Formula  Space group  Case  Theory  Remark  Result  expt.
CsAgFCl  P4/mmm  -  PET-MAD-S 1.6 (machine-learned potential)  -  second-order elastic constant C44 5.22 GPa; VRH Poisson's ratio 0.330  -
Zr4CN3  Pm-3m  at p = 7.5 GPa  GGA-PBEsol  -  mean density of states in a window of roughly ±0.2 eV centred on EF 0.283 states/eV per atom; GH 187.1 GPa; Young's modulus (Voigt–Reuss–Hill average) 463.1 GPa; second-order elastic constant C11 647.9 GPa; second-order elastic constant C12 116.8 GPa; second-order elastic constant C44 147.6 GPa  -
ordered Hf0.5Zr0.5Si2N4  Pm  -  r²SCAN+rVV10  doubtful: it includes the strain energy of another functional's geometry  enthalpy of formation -1.28 eV per atom  -
YMn2Ge2C  P4/mmm  -  GGA-PBE  -  atomic volume 14.0 Å3/atom  -
AgAuS  Fddd  +2.4% (001) biaxial strain  GGA-PBEsol  -  length of lattice vector a 9.784 Å; b-axis lattice constant 10.22 Å; lattice parameter c 9.752 Å; ρ_calc 9.175 g cm⁻³; ⟨dNN⟩ 2.415 Å; shortest bond length from S to its first coordination sphere 2.309 Å  unstrained AgAuS (petrovskaite): density 9.44 g/cm³ (X-ray density)
AgCd2GaS4  Pmn2_1  -  HSE06@PBE  -  calculated electronic band gap 2.18 eV  band gap 2.28 eV (single crystal, 297 K, optical absorption edge)
ZnBi2TiO6  R3  -  MACE-MPA-0 (machine-learned potential)  -  enthalpy of formation -1.96 eV per atom  -
ordered Hf0.5Zr0.5O2  Pc  -1% strain applied along the [010] axis  AM05  -  ΔE vs. the undeformed cell 1.133 meV per atom; axial stress under uniaxial loading (tensile positive) -3.042 GPa  -
GdAg3Si2  P6/mmm  -  MACE-MPA-0 (machine-learned potential)  -  compression modulus 83 GPa  -
cadmium diiodide (CdI2)  -  2D slab, ε_biax = +2% in plane  HSE06@PBE  -  electron affinity 3.65 eV  -
Ti3Mo3C2N4  P-3m1  -  DFT-LDA  -  mean density of states in a window of roughly ±0.4 eV centred on EF 0.462 states/eV per atom  -
Ti4PtPd3Si8  Pm  -  PET-MAD-S 1.6 (machine-learned potential)  -  lowest q = 0 optical phonon frequency ν_opt (minus sign if imaginary) 56.29 1/cm  -
dipotassium hexafluorostannate (K2SnF6)  P-3m1  -  CHGNet 0.3.0 (machine-learned potential)  -  atomic volume 16.8 Å3/atom  -
w-aluminium nitride  -  -  optB88-vdW  -  atomic volume 10.7 Å3/atom  volume 10.43 Å³/atom (diffraction)
carbon dioxide (CO2)  P6_222  -  PET-OMat-S (machine-learned potential)  -  relative energy vs. the P41212 polymorph 229.7 meV per atom  -
ordered Cd0.5Zn0.5Te  P3m1  -  GGA-PBEsol  -  atomic volume 31.0 Å3/atom  -
ordered Ge0.3125Si0.6875  Pm  -1% (010) biaxial strain  PET-OMAD-S (machine-learned potential)  -  ΔE vs. the undeformed cell 2.091 meV per atom; avg. in-plane stress (+ = tension) -1.646 GPa  -
rock-salt TiN  Fm-3m  -  MS2  -  mean density of states in a window of roughly ±0.2 eV centred on EF 0.390 states/eV per atom; mean magnitude of the group velocity on the Fermi surface 7.616 10⁵ m/s  -
SnSi5C6  R3  +0.8% biaxial strain in the (0001) plane  GFN1-xTB (tight binding)  -  atomic volume 11.7 Å3/atom  -
CuCo3  Cmmm  -  WC  -  magnetization M 1.24 μB per atom  -
Li2CaTa2O7  I4/mmm  -  r²SCAN  -  length of lattice vector a 3.929 Å; lattice parameter c 18.16 Å; ρ_calc 6.255 g cm⁻³; ⟨dNN⟩ 2.026 Å  -
ordered Hf0.25Zr0.5Ti0.25O2  Pm  -  r²SCAN  -  calculated electronic band gap 3.84 eV  -
HfZr2SiO8  I-4  +4.5% shear strain between [001] and [100]  GGA-PBE  -  hole effective mass (harmonic mean over directions) 2.353 m_0; ΔE vs. the undeformed cell -0.284 meV per atom; shear component of the stress tensor 0.043 GPa  -
Cu2Cd2N  P4/mmm  -  GGA-PBE  -  atomic volume 16.3 Å3/atom  -
GaVC2  P3m1  +2% biaxial strain in the (0001) plane  GGA-PBE  -  atomic volume 12.8 Å3/atom  -
NaY2FeO6  R-3  +1.5% strain applied along the [0001] axis  DFT-LDA  -  effective mass of electrons 1.54 m_0  -
InAl2N3  Cmc2_1  -1.5% strain applied along the [001] axis  r²SCAN  -  effective mass of electrons 0.26 m_0  -
β-trisilicon tetranitride  -  -  r²SCAN+D4  -  static relative permittivity 7.7  static permittivity 9.12 (β, at 10 GHz)
spinel zinc indate  Fd-3m  +1% (001) biaxial strain  GGA-PBE  -  ρ_calc 6.367 g cm⁻³; ⟨dNN⟩ 2.105 Å; shortest bond length from O to its first coordination sphere 2.066 Å; longest center-to-vertex distance in the O coordination polyhedron 2.221 Å; strain perpendicular to the (001) plane -1.079 %  -
ordered As2S1.5Te1.5  Immm  -  DFT-LDA  -  enthalpy of formation 0.10 eV per atom  -
GaIn2BN4  Pm  -  GGA-PBE  -  hole effective mass (harmonic mean over directions) 0.239 m_0  -
VNiSi  F-43m  applied [001]–[110] shear of +2.25%  GGA-PBEsol  -  ⟨dNN⟩ 2.332 Å; shortest bond length from Si to its first coordination sphere 2.332 Å; longest center-to-vertex distance in the Si coordination polyhedron 2.363 Å  -